DFT results

When ordered CuGa0.5Al0.5O2 (space group P2/m, #10) is calculated with DFT-PBE, the conduction-band effective mass is 0.55 m_0.
We ran DFT-PBE on InSbS4 (space group Cmmm) (at 8 GPa) (remark: doubtful) and found that its DOS near EF (about ±0.2 eV) is 0.140 states/eV per atom.
When PTe3Y4 (space group Pm-3m, #221) is calculated with DFT-PBE, the E_form is -1.34 eV per atom.
We ran SevenNet-0 (machine-learned potential) on Zn2SnGeO6 (space group R3) (remark: without LO-TO splitting) and found that its ω_max(Γ) is 607 cm⁻¹.
We ran r2SCANh on InGaO3 (space group P63/mmc) and found that its calculated E_gap is 2.73 eV. Experimentally, InGaO3 (β-Ga2O3 type, C2/m) has a band gap of 3.3 eV (approximate).
When SnTe4W (space group P2/m, #10) is calculated with DFT-r2SCAN, the volume per atom is 30.7 Å³ per atom.
When C6Si5Sn (space group P3m1, #156) is calculated with PET-OMat-S (machine-learned potential), the E_form is 0.01 eV per atom.
We ran r2SCAN+rVV10 on ordered In0.75Ga0.25Se0.5S0.5 (space group P3m1, #156) (-1% biaxial strain parallel to (0001)) and found that its E(ε) − E(0) is 1.836 meV atom⁻¹ and its average in-plane stress (tensile positive) is -1.066 GPa.
We ran PBE0@PBE on GeRb2Se3 (space group C2/m, #12) and found that its calculated E_gap is 3.12 eV.
When CSi5Sn2 (space group Cmm2, #35) (uniaxially strained by -2% along [100]) is calculated with PET-OMAD-S (machine-learned potential), the E(ε) − E(0) is 3.085 meV atom⁻¹ and the tension-positive uniaxial stress is -2.203 GPa.
When Ge2Mo (space group Pnma, #62) (uniaxially strained by +3% along [001]) is calculated with DFT-r2SCAN, the a-axis length is 6.315 Å, the cell length b is 3.436 Å, the length of lattice vector c is 8.836 Å, the ρ is 8.357 g/cm3, the mean distance to the closest neighbouring atom is 2.612 Å and the shortest Ge nearest-neighbour distance is 2.547 Å. As measured, Ge2Mo (Pnma) has a = 6.343, b = 3.451, c = 8.582 Å (diffraction, on the paper's own axes). As measured, unstrained Ge2Mo (β, MoSi2 type, I4/mmm) has a density of 8.91 g/cm³ (X-ray).
When Mo2N3W (space group P-3m1, #164) (uniaxially strained by +2% along [0001], zero transverse strain) is calculated with DFT-r2SCAN, the DOS near EF (about ±0.4 eV) is 0.478 states/eV per atom, the E(ε) − E(0) is 9.137 meV atom⁻¹ and the tension-positive uniaxial stress is 14.56 GPa.
We ran MACE-MPA-0+D3(BJ) (machine-learned potential) on ordered Cd0.8Hg0.2Se (space group P3m1, #156) (P3m1 site ordering, fraction of unlike pairs = 20%) and found that its E_form is -0.50 eV per atom.
When CoSb3 skutterudite is calculated with DFT-PBEsol (remark: doubtful: the gap is so narrow that the bands may be crossed or inverted), the calculated E_gap is 0.11 eV. Measurements on it find a band gap of 0.03 eV (skutterudite, ultraviolet photoemission spectroscopy).
We ran DFT-r2SCAN on ordered PtS0.75Se0.75Te0.5 (space group Pm, #6) (uniaxially strained by +1.6% along [010]) and found that its DOS near EF (about ±0.4 eV) is 0.191 states/eV per atom.
When FNdO (space group R-3m, #166) (keeping the GdOF lattice) is calculated with DFT-PBEsol, the net spin moment is 1.00 μB per atom.
We ran DFT-PBEsol on MoRu2Ni2Al4 (space group P3m1) and found that its volume per atom is 15.4 Å³ per atom.
We ran SevenNet-l3i5 (machine-learned potential) on ordered ZrTa1.5Nb0.5N3 (space group P-6m2, #187) and found that its B0 is 292 GPa.
When Sb3ScSe2Te4 (space group R3m, #160) is calculated with DFT (LDA) (remark: doubtful: it includes the strain energy of another functional's geometry), the E_form is -0.44 eV per atom.
When Nb2O8TiV (space group Cm, #8) (-2.4% biaxial strain parallel to (001)) is calculated with DFT-r2SCAN, the DOS near EF (about ±0.4 eV) is 0.205 states/eV per atom, the spin polarization around the Fermi energy is 52.48 % and the largest on-site spin moment is 1.315 μ_B.
We ran LDA (VWN) on a two-dimensional structure of MoReS4 and found that its DOS near EF (about ±0.2 eV) is 0.553 states/eV per atom.
We ran DFT-PBEsol on Ba2NbO6Ti (space group P4/mmm, #123) (shear strain of +5.4% between the [100] and [001] directions) and found that its mean distance to the closest neighbouring atom is 2.160 Å, its shortest Ti nearest-neighbour distance is 2.017 Å and its longest Ti bond length in the first coordination shell is 2.020 Å.
When C4V3Zr3 (space group P3m1, #156) (keeping the Zr3Ti3C4 lattice) is calculated with DFT-PBEsol, the net spin moment is 0.20 μB per atom.
We ran DFT-PBEsol on IrPd2NiGe2 (space group P-4m2) (-1.2% uniaxial strain along [100]) and found that its calculated E_gap is 0.00 eV.